Computed values

## ordered ZrCoSb0.75P0.25 [#215]
PBE results
remark: doubtful
static dielectric constant: 29

## Ge3As4 [#227]
PBE results
formation energy per atom: 0.2 eV atom⁻¹

## CsCl-type TlBr [Pm-3m]
PET-MAD-S 1.6 (machine-learned potential) results
mean atomic volume: 32 Å³ per atom
experiment: volume = 31.52 Å³/atom (diffraction)

## paraelectric strontium bismuth tantalum oxide [#139], -3% biaxial strain in the (001) plane, other dimensions held
PBEsol results
harmonic average of the effective mass of holes over crystal directions: 1.544 m_0
strain energy: 35.94 meV per atom
mean in-plane stress σ∥ (positive = tensile): -14.83 GPa

## Ni3Pb2S2 [R-3m], -2% biaxial strain in the (0001) plane
r2SCAN results
strain perpendicular to the (0001) plane: 2.135 %

## cupric telluride (CuTe) [#194]
LDA results
formation energy per atom: 0.0 eV atom⁻¹
experiment: CuTe (Pmmn): formation enthalpy = -6 kcal/mol (298 K)

## alpha-quartz germanium(IV) oxide [#154], +1% biaxial strain in the (10-10) plane
PET-OMat-S (machine-learned potential) results
strain energy: 0.827 meV per atom
mean in-plane stress σ∥ (positive = tensile): 0.888 GPa

## GeSiN2O [#1], P1 order with 52% unlike pairs
HSE06 results
remark: doubtful: it includes the strain energy of another functional's geometry
relative energy E_rel (reference: Cm ordering): -1.094 meV per atom

## NaNO2 [Imm2]
PBEsol results
lattice parameter a: 3.547 angstrom
b-axis lattice constant: 5.418 angstrom
cell parameter along the c axis: 5.522 angstrom
crystal density: 2.159 g/cm^3
average nearest-neighbor distance ⟨dNN⟩: 1.566 angstrom
shortest O–X distance (X in the first shell): 1.267 angstrom
experiment: a = 3.502, b = 5.379, c = 5.521 Å (30 K, diffraction, on the paper's own axes), density = 2.17 g/cm³ (orthorhombic, 273 K)

## PtNbSi2 [#47]
PBEsol results
formation energy per atom: -0.5 eV atom⁻¹

## InGa2N3 [#164]
PET-OMat-S (machine-learned potential) results
mean atomic volume: 11 Å³ per atom

## In3AlAs3Sb [Pmm2]
PBEsol results
formation energy per atom: -0.2 eV atom⁻¹

## NbTaN [#129]
PBE results
remark: without LO-TO splitting
top zone-centre optical mode: 554 cm-1

## plumbous chloride (PbCl2) [#225], +3% uniaxial strain along [110], other dimensions held
r2SCAN results
strain energy: 3.991 meV per atom
axial stress under uniaxial loading (tensile positive): 1.640 GPa

## ordered Zr0.5Ti0.5O2 [#119], -3% biaxial strain in the (001) plane
HSE06 results
computed min. direct gap: 4.285 eV
experiment: unstrained Zr0.5Ti0.5O2 (alloy, Pbcn): band gap = 3.65 eV (diffuse reflectance at room temperature)

## ordered CsI0.75Br0.25 [#229], at 1.5 GPa
PBE results
lowest ω_opt(Γ) (< 0 if imaginary): 22.10 cm-1
mean high-frequency relative permittivity: 3.370
orientationally averaged refractive index in the long-wavelength limit: 1.836
Δn (ne − no): 0.000

## IrCoGeSi [#31]
LDA results
mean atomic volume: 13 Å³ per atom

## hydrogen chloride (HCl) [#107], at 4 GPa
rev-vdW-DF2 results
computed min. direct gap: 5.181 eV

## ordered HgS0.75Se0.25 [#156]
PBEsol results
remark: without LO-TO splitting
top zone-centre optical mode: 275 cm-1

## ordered SnHf0.5Ti0.5O3 [#107], on the lattice of Pb2HfTiO6
PBEsol results
average nearest-neighbor distance ⟨dNN⟩: 2.022 angstrom
average Sn-site bond length (8 nearest neighbors): 2.650 angstrom

## PbFe2TiO6 [R3]
SevenNet-l3i5 (machine-learned potential) results
single-crystal elastic constant C44: 36.00 GPa
VRH Poisson's ratio: 0.344
aggregate compressional wave velocity VP: 5.523 km s⁻¹
polycrystalline transverse sound velocity: 2.696 km s⁻¹
Debye characteristic temperature from elastic data: 394.0 K

## ordered Ga0.4Al0.6P0.6As0.4 [#160], -1.5% biaxial strain in the (0001) plane
PBE results
strain perpendicular to the (0001) plane: 0.726 %

## ordered GaTe0.5Se0.5, sheet
HSE06 results
computed band gap Eg: 2.5 eV

## Mn2NCl [P3m1], spins alternating (11-20) planes
revTPSS results
computed band gap Eg: 0.0 eV

## ordered Cd0.5Hg0.5S [#160]
PBE results
remark: without LO-TO splitting
top zone-centre optical mode: 274 cm-1

## MnNi [R-3m], on the lattice of MoNi
PBEsol results
average band velocity magnitude at EF: 2.712 10⁵ m/s
spin polarization ratio near the Fermi energy: -29.50 %
maximum site-projected spin moment: 3.195 μ_B

## Cu2ThSi2 [#139]
AM05 results
computed band gap Eg: 0.0 eV

## D023 HfAl3 [I4/mmm], +2% uniaxial strain along [001]
LDA results
density of states N(E) averaged over approximately EF ± 0.2 eV: 0.264 states/eV per atom

## C5Si7 [#8]
PET-MAD-S 1.6 (machine-learned potential) results
incompressibility: 159 GPa

## ordered In0.5Al0.5N [#8]
HSE06@PBE results
computed min. direct gap: 2.278 eV
experiment: In0.5Al0.5N (alloy, wurtzite, P63mc): optical gap = 2.56 eV (film, sputtered on sapphire, degenerate n-type 10^20-10^21 cm-3, Burstein-Moss shifted)

## lead(II) zirconate (PbZrO3) [#38], +2.25% shear strain between [001] and [010]
HSE06@PBE results
computed band gap Eg: 3.6 eV

## tetragonal K2SnBr6 [P4/mnc]
PET-MAD-S 1.6 (machine-learned potential) results
formation energy per atom: -1.5 eV atom⁻¹
experiment: K2SnBr6 (phase not stated): formation enthalpy = -1218 kJ/mol (298 K)